First-principles data

1. tetragonal Cl2 F2 K2 Mg1 (I4/mmm): rVV10 mean electron effective mass 0.51 m_e
2. hexagonal Cd1 Co6 Ge6 (P6/mmm): MACE-MPA-0 (machine-learned potential) shear modulus (Hill average) 58.32 GPa, Young's modulus (Hill average) 155.8 GPa, elastic constant C11 250.0 GPa, elastic constant C12 116.2 GPa, elastic constant C13 87.12 GPa, elastic constant C33 351.6 GPa
3. rhombohedral B2 N1 P1 (R3m), +2% biaxial strain in the (0001) plane, other dimensions held: HSE03 calculated smallest direct gap 2.065 eV
4. trigonal ordered Sn₀.₂₅Si₀.₂₅Ge₀.₅ (P31m), +1.5% biaxial strain in the (0001) plane: PET-OMat-S (machine-learned potential) energy relative to the unstrained cell 4.691 meV/atom, mean in-plane stress, positive in tension 1.860 GPa
5. tetragonal potassium tetrafluoroaluminate (I4̄m2), +4.5% shear strain between [100] and [001]: HSE06+D3(BJ)-ATM calculated band gap 8.62 eV
6. monoclinic Hf1 Mo1 N2 (C2/m): SevenNet-l3i5 (machine-learned potential) bulk modulus 184 GPa
7. trigonal ordered HgS₀.₅Se₀.₅ (P3m1), -2.4% biaxial strain in the (0001) plane: MACE-MPA-0 (machine-learned potential) (remark: without LO-TO splitting) highest zone-center phonon frequency 230 cm-1
8. tetragonal Al1 Ir1 Ru1 Ti1 (P4mm), +1.2% biaxial strain in the (110) plane: MACE-MPA-0 (machine-learned potential) volume 14.4 Å³/atom
9. gallium arsenide, -3% biaxial strain in the (001) plane, other dimensions held: DFT (PBE) (remark: without LO-TO splitting) highest zone-center phonon frequency 278 cm-1; vs measured: unstrained GaAs (F-43m): highest zone-centre phonon 269.1 cm⁻¹ (polycrystal, 295 K, micro-Raman)
10. orthorhombic Cu1 In1 Se1 (Cmme): DFT (PBE) density of states at the Fermi level 0.194 states/eV per atom
11. MgZnO2 (R3m): DFT (PBE) mean electron effective mass 0.24 m_e
12. orthorhombic O6 Si2 Sn1 (C222): r2SCAN meta-GGA density 3.091 g/cm³, mean distance to the nearest neighbour 1.646 Å, lattice constant a 5.188 Å, lattice constant b 9.555 Å, lattice constant c 5.870 Å, mean distance from the Sn site to its 4 nearest neighbours 1.923 Å